Computed values

Crystal; Symmetry; Case; Theory; Remark; Result; measured
orthorhombic ZnSiN2; Pna21; -; HSE06; -; magnetization M 0.00 μB/atom; -
Hf3Zr2C2; P3m1; -; PBEsol; -; ΔHf -0.58 eV atom⁻¹; -
Zn19Ta14Te18S4; P-4m2; -; r²SCAN; -; cell volume per atom 25.9 Å³ per atom; -
luzonite-type In3GaAs4; P-43m; -; r2SCAN+rVV10; -; "modulus of rigidity 32 GPa; modulus of elasticity in tension 82 GPa"; -
Zn3ZrTi2N6; P31m; -; r2SCANh; -; "computed direct gap Eg^dir 2.70 eV; computed band-gap energy (incl. SOC) 2.39 eV; density ρ 5.82 g/cm3; E_hull (compound itself excluded from the hull) 42 meV atom⁻¹"; -
TiTaO4; Pmn2_1; -; r²SCAN; -; ΔHf -3.11 eV atom⁻¹; -
Na6Cu3Ti2GeO12; P-1; -; r2SCAN+U; -; cell volume per atom 10.6 Å³ per atom; -
Be2PN3; Imm2; temperature: 300, mass of: P, mass: 75.0; Boltzmann equation in r2SCAN, with P's mass set to 75; -; "wave-like tunneling fraction of the lattice thermal conductivity at 300 K from the Boltzmann transport equation in r2SCAN with the mass of one element altered 0.20 %; r2SCAN BTE 4ph share of heat-carrying phonon scattering at T = 300 K with mass substitution on one element 1.6 %; mean free path Λ50 at which the normalized cumulative κ_lat reaches 0.5 (r²SCAN BTE, one element's mass modified, T = 300 K) 201.3 nm; κL along a at 300 K (BTE, r2SCAN, one element's mass modified) 241.71 W/(m·K); b-direction κph at 300 K from the Peierls–Boltzmann equation at the r²SCAN level, with one element assigned a different atomic mass 116.41 W/(m·K); r²SCAN Boltzmann transport lattice thermal conductivity κ_lat along c at 300 K with an artificial mass for one element 100.60 W/(m·K)"; -
Rh2Ir; P63/mmc; -; PBEsol; -; magnetization M 0.00 μB/atom; -
Co2VO4; P41; -; r2SCAN+U; -; magnetization M 0.14 μB/atom; Co2VO4 (spinel, Fd-3m): saturation moment per atom = 0.03 μB
LiAlSi5; Cmc21; -; r²SCAN; -; "density ρ 2.07 g/cm3; E_hull (compound itself excluded from the hull) 140 meV atom⁻¹; atomization energy per atom 4.04 eV atom⁻¹"; -
Na3NdCl6; R3; -; r2SCAN+rVV10; -; "modulus of rigidity 9 GPa; modulus of elasticity in tension 24 GPa"; -
SrCd2Sb2; Pnma; -; r2SCAN+rVV10; -; "density ρ 6.16 g/cm3; E_hull (compound itself excluded from the hull) 84 meV atom⁻¹; atomization energy per atom 2.59 eV atom⁻¹"; -
Mn2ZnAl6Sb6Te3; P31m; -; r2SCAN+rVV10; -; ΔHf -0.32 eV atom⁻¹; -
Ti2SnO6; P-31m; -; r²SCAN; -; "density ρ 5.33 g/cm3; E_hull (compound itself excluded from the hull) 45 meV atom⁻¹; atomization energy per atom 6.09 eV atom⁻¹"; -
TiZn2Al; P4/mmm; -; r²SCAN; -; computed band gap 0.00 eV; -
ReCoSi3; Pbcn; -; r2SCAN, with independent particles; -; "thin-film extinction coefficient (k) at λ = 365 nm 2.01; Re(ñ) of the film at 365 nm 3.97"; -
V7Fe17Ga4Al4; I4/mmm; -; r²SCAN; the magnetic order is undecided; magnetization M 0.06 μB/atom; -
aluminium; P6_3/mmc; -; r²SCAN; -; bulk modulus K 93 GPa; Al (Fm-3m): bulk modulus = 72.2 GPa (isothermal)
Cs2ZnTiO4; I-4; -; r²SCAN; -; "density ρ 4.89 g/cm3; E_hull (compound itself excluded from the hull) 5 meV atom⁻¹; atomization energy per atom 4.73 eV atom⁻¹"; -
gallium orthophosphate; I-4; -; r2SCAN+rVV10; -; cell volume per atom 14.3 Å³ per atom; GaPO4 (P3121): volume = 12.60 Å³/atom (173 K, diffraction)
CuMg2Se6; Pbca; -; r2SCAN+rVV10; -; "density ρ 5.10 g/cm3; E_hull (compound itself excluded from the hull) 33 meV atom⁻¹; atomization energy per atom 3.35 eV atom⁻¹; electronic density of states at the Fermi level N(EF) 0.35 per eV per atom"; -
B-vanadia; C2/c; -; r2SCAN+rVV10; -; cell volume per atom 10.1 Å³ per atom; V2O5 (Pmmn): volume = 12.65 Å³/atom (diffraction)
HfZrCu; P4/nmm; (110) surface; r²SCAN; -; surface energy per unit area 1.96 J m⁻²; -
ZnAlAsS; R3m; -; HSE06; -; "computed direct gap Eg^dir 2.22 eV; computed band-gap energy (incl. SOC) 2.12 eV; density ρ 3.85 g/cm3; E_hull (compound itself excluded from the hull) 2 meV atom⁻¹"; -
KPd2Se3; P-3m1; -; r2SCAN+rVV10; -; magnetization M 0.00 μB/atom; -
Ca3InO4; Pm-3m; -; PBEsol; -; computed band gap 0.00 eV; -
Cu2MgIn2S5; Cm; -; HSE06; -; cell volume per atom 21.8 Å³ per atom; -
Fe3Te; P4/nmm; double counting: fixed, bands: r2scan, kelvin: 600; r2SCAN+DMFT at 600 K with a fixed double counting; -; "relative resistivity variation (assumed scattering rate 1/τ → 0.1/τ) 2 %; paramagnetic PF (DMFT, 600 K) 0.1 μW/(cm K²); κe(600 K) from paramagnetic DMFT 6.9 W/(m·K)"; -
BiScTeO6; P212121; -; PBEsol; -; "modulus of rigidity 47 GPa; modulus of elasticity in tension 125 GPa"; -
Al2S3; I41/amd; -; HSE06; -; cell volume per atom 18.5 Å³ per atom; -
RuB; P63/mmc; -; r²SCAN; -; "density ρ 9.22 g/cm3; E_hull (compound itself excluded from the hull) 172 meV atom⁻¹; atomization energy per atom 6.43 eV atom⁻¹; electronic density of states at the Fermi level N(EF) 0.68 per eV per atom"; -